According to r²SCAN+U, CrNbF6 (I4/mmm) has a ΔH_f of -3.0 eV/atom.
According to r²SCAN, ScBe4Al (F-43m, cubic) has a shear modulus of elasticity of 43 GPa and a Young modulus of 113 GPa.
At the r²SCANh level, Ba3Hf2SnO9 (P-3m1, trigonal) shows a cell volume per atom of 14 A^3/atom.
According to r²SCAN+U, Na2CuFeO4 (C2/m, monoclinic) has a crystallographic density D_x of 4.61 g/cm^3.
At the r²SCAN+D4 level, WO3 (R3c) shows a cell volume per atom of 13 A^3/atom. When WO3 (P21/c) is measured, the volume is 13.22 Å³/atom (diffraction).
At the PBE level, Gd3Ni (Pnma, orthorhombic) shows a ΔH_f of -0.2 eV/atom.
According to r²SCANh, BaYCuS3 (Cmcm, orthorhombic) has a calculated minimum direct energy gap of 2.26 eV, a crystallographic density D_x of 4.62 g/cm^3 and a decomposition energy (negative if stable) of -58 meV/atom.
At the PBE level, Nb3S5 (P1, triclinic) shows a crystallographic density D_x of 4.93 g/cm^3, a decomposition energy (negative if stable) of 5 meV/atom, a cohesion energy of 5.69 eV/atom and a N(E_F) of 0.06 per eV per atom.
At the r²SCAN level, NaIrTe4 (P21/c, monoclinic) shows a cell volume per atom of 27 A^3/atom.
According to r²SCAN, Zn2MnS3 (I-4m2, tetragonal) has a largest site-resolved magnetic moment of 4.12 Bohr magnetons, a saturation magnetisation μ_0M_s of 0.00 T and an energy by which FM order is favored over the best competing order of -122 meV per magnetic atom.
At the r²SCAN level, Cu2Mg3Ni2O8 (P-1, triclinic) shows a magnetic moment of 0.0 μB/atom.
According to r²SCAN, LaRh2Si2 (I4/mmm, tetragonal) has a crystallographic density D_x of 7.55 g/cm^3, a decomposition energy (negative if stable) of -61 meV/atom, a cohesion energy of 5.96 eV/atom and a N(E_F) of 0.50 per eV per atom.
According to r²SCAN+U, LiFe2AsO6 (R3, rhombohedral) has a crystallographic density D_x of 4.99 g/cm^3 and a decomposition energy (negative if stable) of 55 meV/atom.
According to r²SCAN+rVV10, Cs2Be2PtSe4 (C2/m) (no spin) has a calculated minimum direct energy gap of 2.08 eV.
At the r²SCAN+U level, Li2Ni3F12 (R-3, rhombohedral) shows a ΔH_f of -2.1 eV/atom.
At the r²SCAN level, ScBe2 (Fd-3m, cubic) shows a bulk modulus K of 93 GPa.
At the r²SCAN+U level, LiVCl3 (R3c, rhombohedral) shows a crystallographic density D_x of 2.77 g/cm^3.
At the PBE level, Os6ZnB3 (P-6m2, hexagonal) shows a calculated energy band gap of 0.0 eV.
At the r²SCAN+rVV10 level, Mn2WO6 (P42/mnm) shows a cell volume per atom of 11 A^3/atom.
According to r²SCAN, Ca2Co11Ni6 (R-3m) has a largest site-resolved magnetic moment of 2.00 Bohr magnetons, a saturation magnetisation μ_0M_s of 1.12 T, an absolute spin polarisation at the Fermi level of 68 % and an energy by which FM order is favored over the best competing order of 79 meV per magnetic atom.
According to DD-r²SCANH with spin-orbit coupling, monoclinic CaGe2O5 has an offset of the lowest direct gap above the band gap computed with DD-r²SCANH of 0.03 eV.
According to r²SCAN+rVV10, Tl2OsBr6 (I4/mmm, tetragonal) has a crystallographic density D_x of 6.79 g/cm^3, a decomposition energy (negative if stable) of -34 meV/atom and a cohesion energy of 3.06 eV/atom.
According to r²SCAN+rVV10, LaTh2PS4 (P212121, orthorhombic) has a magnetic moment of 0.0 μB/atom.
According to r²SCAN+rVV10, LaI2 (I4/mmm, tetragonal) has a cell volume per atom of 36 A^3/atom. Measurements on it find a volume of 35.81 Å³/atom (diffraction).